Crystal & Symmetry & Case & experimental value & Theory & Remark & Result \\
\hline
Hg5CdTe6 & P1 & Vac_Te (q = 0) defect (site 1 of 6), 24-atom simulation cell & - & DFT-HSE06 & - & computed widest gap near the Fermi level 0.686 eV; computed gap between filled and empty levels 0.686 eV \\
zinc-blende MgSe & F-43m & Ti substituting for Mg, 1 in 27 & undoped MgSe (zinc blende, F-43m): band gap 4.05 eV (300 K) & r2SCAN50 & doubtful & computed widest gap near the Fermi level 5.305 eV \\
Zr3GeO8 & Fmm2 & - & - & HSE12 & - & computed widest gap near the Fermi level 6.272 eV; computed gap between filled and empty levels 6.272 eV \\
LiAc2FeO6 & Fm-3m & neutral O vacancy, 40-atom cell & - & DFT-PBEsol & not the ground state; doubtful & computed widest gap near the Fermi level 0.596 eV \\
Mg2C3 & Pnnm & - & - & DSH & - & computed widest gap near the Fermi level 2.961 eV; computed gap between filled and empty levels 2.961 eV \\
NbCuO3 & P-1 & Zn_Cu defect, on 1 of 6 sublattice sites & undoped NbCuO3 (C2/m): band gap 2.0 eV & DFT-r2SCAN & - & computed widest gap near the Fermi level 0.458 eV; computed gap between filled and empty levels 0.458 eV \\
TaVO5 & Pnma & Cd substituting for V, 1 in 4 & - & DFT-PBEsol & doubtful & computed widest gap near the Fermi level 1.477 eV \\
LiSO3F & C2/m & - & - & HISS & - & computed widest gap near the Fermi level 9.329 eV; computed gap between filled and empty levels 9.329 eV \\
MgCdZnS3 & Cm & Ga substituting for Cd, 25% Ga & - & DFT-HSE06 & - & computed widest gap near the Fermi level 2.553 eV; computed gap between filled and empty levels 0.000 eV \\
GaAl5N6 & Amm2 & neutral N vacancy (site 5 of 6), 48-atom cell & - & DFT (LDA) & - & computed widest gap near the Fermi level 2.349 eV; computed gap between filled and empty levels 0.302 eV \\
SnMnTl2Te4 & I-42m & Te_Sn (q = 0) defect, 32-atom simulation cell & - & DFT-HSE06 & not the ground state & computed widest gap near the Fermi level 0.644 eV; computed gap between filled and empty levels 0.644 eV; net spin moment of the cell 20 μB; largest spin moment on one atom 4.637 μB \\
B6PAs3Sb2 & P3m1 & - & - & DFT-PBEsol & - & computed widest gap near the Fermi level 0.297 eV; computed gap between filled and empty levels 0.297 eV \\
silver thioarsenate (Ag3AsS4) & Pmn21 & - & - & DFT-HSE06 & doubtful & computed widest gap near the Fermi level 1.650 eV \\
Sn5S4Se6 & P3m1 & neutral Se vacancy (site 2 of 6), 45-atom cell & undoped SnS0.8Se1.2 (alloy, P-3m1): optical gap 1.53 eV (300 K, piezoreflectance) & DSH & - & computed widest gap near the Fermi level 1.417 eV; computed gap between filled and empty levels 1.417 eV \\
Ag2Na4PSb & Amm2 & Na_Ag (q = 0) defect, 32-atom simulation cell & - & r2SCAN+SOC & - & computed widest gap near the Fermi level 0.683 eV; computed gap between filled and empty levels 0.683 eV \\
manganese metagermanate (MnGeO3) & Cmcm & Ge_Mn (q = 0) defect, 30-atom simulation cell & - & DFT-HSE06 & not the ground state & computed widest gap near the Fermi level 2.719 eV; computed gap between filled and empty levels 2.719 eV; net spin moment of the cell 25 μB; largest spin moment on one atom 4.596 μB \\